{"formula": "Ba12MgZn5", "sg": "Immm, No. 71", "xc": "DFT (r2SCAN)", "volume [Å³/atom]": 45}
{"formula": "CsScP2Se3S4", "sg": "C2, No. 5", "xc": "r2SCAN+rVV10", "volume [Å³/atom]": 27}
{"formula": "MgCu4Ge2", "sg": "R-3m, No. 166", "xc": "DFT (r2SCAN)", "volume [Å³/atom]": 15}
{"formula": "C13H18N2O2S", "sg": "P-1, No. 2", "xc": "r2SCAN+rVV10", "volume [Å³/atom]": 9}
{"formula": "LaIr2Al5", "sg": "Immm", "xc": "DFT (r2SCAN)", "volume [Å³/atom]": 19}
{"formula": "CuZn2", "sg": "Cmcm", "xc": "DFT (r2SCAN)", "volume [Å³/atom]": 13}
{"formula": "AgPuBr5", "sg": "C2/c, No. 15", "xc": "r2SCAN+rVV10", "volume [Å³/atom]": 33}
{"formula": "Cr2V2OF6", "sg": "Fd-3m", "xc": "r2SCAN+U", "volume [Å³/atom]": 12}
{"formula": "Y3Ga3Si2", "sg": "Cmcm, No. 63", "xc": "DFT (r2SCAN)", "volume [Å³/atom]": 21}
{"formula": "Mn2Co4GaAl", "sg": "P4/mmm, No. 123", "xc": "DFT (r2SCAN)", "volume [Å³/atom]": 11}
{"formula": "RbLa2Ti2TaO10", "sg": "P4mm, No. 99", "xc": "DFT (r2SCAN)", "volume [Å³/atom]": 14}
{"formula": "Ba3Sr2Ca7", "sg": "P2/m, No. 10", "xc": "DFT (r2SCAN)", "volume [Å³/atom]": 51}
{"formula": "Sr2Zn12Al5", "sg": "R-3m", "xc": "DFT (r2SCAN)", "volume [Å³/atom]": 17}
{"formula": "CoIr4", "sg": "R-3m, No. 166", "xc": "DFT (r2SCAN)", "volume [Å³/atom]": 14}
{"formula": "SmPtGa", "sg": "Pnma, No. 62", "xc": "DFT (r2SCAN)", "volume [Å³/atom]": 20}
{"formula": "PdSe", "sg": "P42/mmc, No. 131", "xc": "DFT (r2SCAN)", "volume [Å³/atom]": 22, "experiment": "PdSe (P42/mbc): volume 19.50 Å³/atom (153 K, diffraction)"}